Formula  Symmetry  Case  Theory  Remark  Result  measured
LaIrAl6  P4/mmm  -  PET-MAD-S 1.6 (machine-learned potential)  -  energy of formation -0.59 eV per atom  -
Cu3 Se2  No. 155  -  r2SCAN  -  resistivity from phonons at 300 K (in the basal plane) 126.4 μΩ cm; resistivity from phonons at 300 K (along c) 79.51 μΩ cm; electron-phonon coupling constant λ 0.652; electrons' mean free path at 300 K 1.639 nm  -
Al1 Ca1 F6  No. 225  -0.75% uniaxial strain along [111]  PET-MAD-S 1.6 (machine-learned potential)  -  energy relative to the unstrained cell 0.057 meV/atom; uniaxial stress, positive in tension -0.158 GPa  -
K2LiSb  R3m  -  WC  -  hole mass (harmonic mean over directions) 0.334 m_e  -
Co4 Ni1 Ta1  No. 216  -  r2SCAN  -  volume 11.9 Å³ per atom  -
Co1 Zr2  No. 139  -  LAK  -  energy of formation -0.19 eV per atom  Co1 Zr2 (I4/mcm): formation enthalpy -79.19 kJ/mol, or -0.2736 eV/atom (298 K, direct synthesis calorimetry)
Cu2 In1  No. 139  -  r2SCAN  doubtful  energy relative to the Fd-3m structure 61.99 meV/atom  -
F4 O2 Os1 Rb2  No. 12  -  LDA  doubtful  mean electronic relative permittivity 2.707; long-wavelength refractive index (mean over directions) 1.645  -
Li2SrSiO4  I-42m  -  PBEsol  -  lowest optical phonon at the zone centre (negative if imaginary) 187.9 cm⁻¹; mean lattice thermal conductivity at 300 K 5.278 W/(m K); lattice thermal conductivity across the c axis at 300 K 5.781 W/(m K); lattice thermal conductivity along the c axis at 300 K 4.272 W/(m K); mean lattice thermal conductivity at 300 K with a single isotope of each element 5.327 W/(m K)  -
Nb1 Pt1  No. 51  +5.4% shear strain between [010] and [001]  PBEsol  without LO-TO splitting  top optical phonon 214 cm⁻¹  -
defect chalcopyrite manganese thiogallate  -  +3% biaxial strain in the (001) plane  r2SCAN  -  volume 22.4 Å³ per atom  unstrained MnGa2S4 (C2/c): volume 20.77 Å³/atom (diffraction)
CNH6F  R3m  +1% biaxial strain in the (0001) plane  r2SCAN+D3(BJ)  -  energy relative to the unstrained cell 0.235 meV/atom; mean in-plane stress, positive in tension 0.477 GPa  -
YRh2PtB  P4/mmm  -  PBEsol  without LO-TO splitting  top optical phonon 590 cm⁻¹  -
As1 Mn1 Se4  No. 2  -  r2SCAN  -  density of states within about 0.4 eV of the Fermi level 0.307 states/eV per atom; spin polarisation near the Fermi level 11.86 %; largest spin moment on one atom 3.156 μB  -
Ta1 W1  No. 227  -  MS-B86bl  -  volume 16.6 Å³ per atom  -
BeZnSn2N4  I-4  -  PBEsol on HSE06 bands + spin-orbit coupling  -  electron mobility at 300 K (mean over directions) 1406 cm²/(V s); electron mobility at 300 K (in the basal plane) 1469 cm²/(V s); electron mobility at 300 K (along c) 1279 cm²/(V s); hole mobility at 300 K (mean over directions) 96.88 cm²/(V s); hole mobility at 300 K (in the basal plane) 101.5 cm²/(V s); hole mobility at 300 K (along c) 87.65 cm²/(V s)  -